Simulation summary

When Sr2Y2CP2 [#12] is calculated with DFT-r2SCAN, the ΔHf is -1.06 eV/atom.

We ran r²SCAN+rVV10 on Hf2Ni3Cu4Cd2Zn [Cmc21] and found that its ΔHf is -0.23 eV/atom.

When thulium(II) telluride (TmTe) [#194] is calculated with DFT-r2SCAN, the ΔHf is -1.42 eV/atom.

Experiment gives Si3N4 (Fd-3m) a formation enthalpy of -776 kJ/mol (powder, oxide melt drop solution calorimetry). We ran DFT-r2SCAN on γ-trisilicon tetranitride and found that its ΔHf is -1.12 eV/atom.

As measured, LiAlH4 (monoclinic, P21/c) has a formation enthalpy of -117 kJ/mol (298.15 K). We ran r²SCAN0 on lithium alanate (LiAlH4) [#14] and found that its ΔHf is -0.25 eV/atom.

We ran DFT-r2SCAN on La2MoO6 [#68] and found that its ΔHf is -3.18 eV/atom.

We ran r²SCAN+rVV10 on NbBi2Sb [P4/nmm] and found that its ΔHf is 0.04 eV/atom.

When Mo3O5 [#14] is calculated with r²SCAN+U, the ΔHf is -1.92 eV/atom.

When Co6B [Cmcm] is calculated with DFT-r2SCAN, the ΔHf is -0.06 eV/atom.

When AgScMoO5 [Cmce] is calculated with r²SCAN+rVV10, the ΔHf is -2.31 eV/atom.

When CaAl5P3 [#11] is calculated with DFT-r2SCAN, the ΔHf is -0.60 eV/atom.

We ran r²SCAN+U on Ru2VO6 [#14] (spin polarization neglected) and found that its ΔHf is -1.67 eV/atom.

We ran r²SCAN+rVV10 on Hf3S5 [#2] and found that its ΔHf is -1.80 eV/atom.

When Fe4Ni2Pt [#65] is calculated with DFT-r2SCAN, the ΔHf is -0.15 eV/atom.

When Sn2NbSiS6 [#1] is calculated with r²SCAN+rVV10, the ΔHf is -0.75 eV/atom.

Experiment gives CaMoO3 (Pnma) a formation enthalpy of -299.4 kcal/mol (298 K). When CaMoO3 [#57] is calculated with r²SCAN+rVV10, the ΔHf is -2.65 eV/atom.

We ran r²SCAN+rVV10 on selenium disulphide (SeS2) [#5] and found that its ΔHf is 0.05 eV/atom.

When NiPt5In2 [#139] is calculated with DFT-r2SCAN, the ΔHf is -0.39 eV/atom.

When Cu2BeSiTe4 [I-42m] is calculated with r²SCAN+rVV10, the ΔHf is -0.17 eV/atom.

We ran HSEsol on TlAgF4 [#166] and found that its ΔHf is -1.61 eV/atom.

We ran DFT-r2SCAN on Cr2MnGe [#139] and found that its ΔHf is -0.05 eV/atom.

We ran DFT-r2SCAN on Ga2Ge7 [P63/mmc] and found that its ΔHf is 0.18 eV/atom.

We ran r²SCAN+U+rVV10 on TiCF7 [#14] and found that its ΔHf is -2.79 eV/atom.

When BiRuO5 [#2] is calculated with r²SCAN+rVV10, the ΔHf is -1.03 eV/atom.